With LDA (VWN), we obtain for TaTiB₂ (space group R3̄m) (in the TiTaC₂ lattice) a N(E) within ~0.2 eV of E_F of 0.322 states/eV per atom and a Fermi velocity averaged over the Fermi surface of 7.231 10⁵ m/s.
With DFT-PBEsol, we obtain for a 2D sheet of TiSe₂ (+1.2% in-plane biaxial strain) a N(E) within ~0.2 eV of E_F of 0.285 states/eV per atom, a ΔE vs. the undeformed cell of 2.029 meV per atom and a mean normal membrane stress (tension positive) of 0.815 N/m.
With DFT (LDA), we obtain for ZrV2SSe5 (space group P3m1) (on the lattice of ZrSn2SSe5) a N(E) within ~0.2 eV of E_F of 0.720 states/eV per atom, a spin polarization near E_F of 82.94 % and a largest local magnetic moment (spin contribution) of 1.304 μ_B.
With r2SCAN+rVV10, we obtain for Pd₂LaGe₂ (space group I4/mmm) a N(E) within ~0.2 eV of E_F of 0.507 states/eV per atom.
With RPBE, we obtain for La2FeAlO6 (space group P4/mmm) a N(E) within ~0.2 eV of E_F of 0.317 states/eV per atom and a spin polarization near E_F of -49.71 %.
With DFT-PBE, we obtain for TaNb3N4 (space group P-6m2) a N(E) within ~0.2 eV of E_F of 0.198 states/eV per atom.
Calculations on NiTi austenite with DFT-PBE yield a N(E) within ~0.2 eV of E_F of 1.415 states/eV per atom and a Fermi velocity averaged over the Fermi surface of 3.336 10⁵ m/s.
Calculations on a 2D sheet of YCI with revPBE yield a N(E) within ~0.2 eV of E_F of 0.297 states/eV per atom.
With DFT-PBEsol, we obtain for Ga₃Pd₇ (space group C2/m) ((001) plane strained biaxially by -3%) (remark: doubtful: the average over energy may be far from the value at the Fermi level itself, and can even change the other way) a N(E) within ~0.2 eV of E_F of 0.284 states/eV per atom.
With DFT-PBE, we obtain for ordered W₀.₈Mo₀.₂ (space group C2/m) ((100) plane strained biaxially by +1.6%) a N(E) within ~0.2 eV of E_F of 0.494 states/eV per atom, a ΔE vs. the undeformed cell of 13.12 meV per atom and a ⟨σ_∥⟩ (tension positive) of 8.006 GPa.
With LAK, we obtain for TaTiCa₂O₆ (space group P4/mmm) a N(E) within ~0.2 eV of E_F of 0.225 states/eV per atom.
With DFT-PBEsol, we obtain for PdPtMn₂ (space group Pmmm) (remark: not the ground state) a N(E) within ~0.2 eV of E_F of 0.399 states/eV per atom, a spin polarization near E_F of -28.52 % and a largest local magnetic moment (spin contribution) of 3.957 μ_B. Measurements on PdPtMn2 (alloy, P4/mmm) find an ordered moment of 4.09 μB (for Mn, 296 K, neutron powder diffraction).